DFT results

CuNb3O8 [P21/c]; HSE06 hybrid DFT; calculated least direct gap: 1.86 eV [experiment: smallest direct gap 1.45 eV (powder, optical absorption edge)]
triclinic (NOF₂)(BF₄) [P1, #1]; the Bethe-Salpeter equation for an X-ray absorption spectrum (on r²SCAN's bands); cross-section at the first peak of the O K edge by the Bethe-Salpeter equation: 5.23 Mb
Sc3AsSe [P21/m]; r²SCAN, from the Fermi surface; mean plasma frequency: 2.15 eV
tetragonal CdAl₃Sb₄ [I4̄2m, #121]; r2SCAN meta-GGA; energy of formation: -0.15 eV per atom
CsBi [P212121]; HSE06 hybrid DFT; calculated band gap: 0.78 eV
rhombohedral InAl₄BiSb₄ [R3m, #160], (0001) surface; r²SCAN+rVV10 (remark: may be polar); surface energy: 0.84 J/m²
orthorhombic Sm₃Bi₇ [Immm, #71], (001) surface; r²SCAN+rVV10; work function: 4.24 eV
tetragonal MgH₂, temperature: 300; Boltzmann equation in r²SCAN; mean lattice thermal conductivity at 300 K by the Boltzmann equation in r2SCAN: 37.69 W/(m K); lattice thermal conductivity in r2SCAN at 300 K in the worst direction: 32.6 W/(m K); ratio of the best direction's lattice thermal conductivity to the worst's at 300 K by the Boltzmann equation in r2SCAN: 1.47; mean width of the phonons, as a share of their frequency, at 300 K by the Boltzmann equation in r2SCAN: 0.92 %; share of the lattice thermal conductivity that is tunnelling between modes at 300 K by the Boltzmann equation in r2SCAN: 0.38 %
rhombohedral Mg₄P₆N₁₂Te [R3m, #160], (404̄1) surface; r2SCAN meta-GGA (remark: may be polar); surface energy: 1.82 J/m²
Zr8Tc [R-3], spin-orbit: if heavy; isotropic Eliashberg theory in r²SCAN; superconducting temperature by isotropic Eliashberg theory: 10.9 K
tetragonal CdZnSiTe₄ [I4̄, #82]; r2SCAN meta-GGA; density: 5.39 g/cm³; energy above competing phases: 13 meV/atom; cohesive energy: 2.68 eV/atom
orthorhombic Ba₉Pb₁₆Zr₆Ti₂O₂₅Se₂S₁₄ [Fmm2, #42]; r2SCAN meta-GGA; energy of formation: -2.28 eV per atom
trigonal Y₃C₁₂As₂ [P3̄m1, #164]; rev-vdW-DF2; barrier to sliding: 2.22 meV/Å²; barrier to sliding, at the harder gap if there are two: 2.22 meV/Å²
cubic NbW₃ [Fm3̄m, #225]; r2SCAN meta-GGA; resistivity at 300 K of a square wire 8 nm wide in r2SCAN: 17.2 μΩ cm
monoclinic Ni₁₂B₃P [Pm, #6], (301) surface, non-spin-polarized; DFT (PBEsol); surface energy: 2.57 J/m²
orthorhombic K₂Li₂Ba₄Ag₄Po₃Te₉ [Pmm2, #25]; r²SCAN+rVV10; energy of formation: -1.08 eV per atom
Sc2CoGa2Al10 [P4/mmm], spin-orbit: if heavy; phonons alone in r²SCAN, at 300 K; phonon-limited resistivity at 300 K in r2SCAN, with any correction for spin-orbit coupling: 12.77 μΩ cm; mean free path of electrons at 300 K in r2SCAN, with any correction for spin-orbit coupling: 11.6 nm
monoclinic Ca₇Ti₃Ta₅N₁₅ [P2/m, #10]; r2SCAN meta-GGA; net moment: 0.00 μB per atom
orthorhombic Hf₃Mn [Cmcm, #63]; r2SCAN meta-GGA; spin polarisation of the current, negative for the minority spin: 0.00 %; lowest plasma frequency of any direction: 1.56 eV; highest plasma frequency of any direction: 2.99 eV; resistivity times mean free path: 26.0 10⁻¹⁶ Ω m²; resistivity times mean free path, along the best axis: 15.0 10⁻¹⁶ Ω m²; resistivity times mean free path, along the worst axis: 41.2 10⁻¹⁶ Ω m²
rhombohedral LaI₃ [R3̄c, #167]; r2SCAN meta-GGA; density: 4.53 g/cm³; energy above competing phases: 68 meV/atom; cohesive energy: 3.63 eV/atom [experiment: LaI3 (Cmcm): density 5.63 g/cm³, cohesive energy 3.67 eV per atom (heats of formation)]
trigonal GaSnAsO₆ [P312, #149], (112̄2) surface; r2SCAN meta-GGA; surface energy: 1.41 J/m²
AgMg2AlTe4 [I-4]; HSE06 hybrid DFT; energy of formation: -0.76 eV per atom
tetragonal CaAg₂GeTe₄ [I4̄2m, #121]; r2SCAN meta-GGA; density: 5.14 g/cm³; energy above competing phases: 68 meV/atom; cohesive energy: 3.08 eV/atom
tetragonal MgAu₂O₄ [I4₁/a, #88]; r2SCAN meta-GGA; net moment: 0.00 μB per atom
orthorhombic La₂MgO₄ [Cmce, #64], (131) surface; r2SCAN meta-GGA; surface energy: 1.14 J/m²
perovskite MnVO₃; r²SCAN+U; lowest optical vibration at Γ: 86 cm⁻¹
trigonal HgCd₂PoTe₂ [P3m1, #156], start: HSE06; G₀W₀@HSE06 with spin-orbit coupling; margin of the class by G0W0: 0.15 eV
monoclinic RbTe₂O₆ [C2/m, #12]; r2SCAN meta-GGA; density: 5.38 g/cm³; cohesive energy: 3.76 eV/atom
trigonal Rb₂Mo₂O₇ [P3̄m1, #164]; r2SCAN meta-GGA; density: 3.00 g/cm³; energy above competing phases: 69 meV/atom; cohesive energy: 5.14 eV/atom
AlAs; DFT (PBEsol); net moment: 0.00 μB per atom
orthorhombic ReOs₂GaGe₄ [Pnn2, #34]; r2SCAN meta-GGA; density: 12.68 g/cm³; energy above competing phases: 56 meV/atom; cohesive energy: 5.26 eV/atom
trigonal InSb₄Te₇ [P3̄m1, #164]; r²SCAN+rVV10, from the optical spectrum; plasma energy of the free electrons: 1.46 eV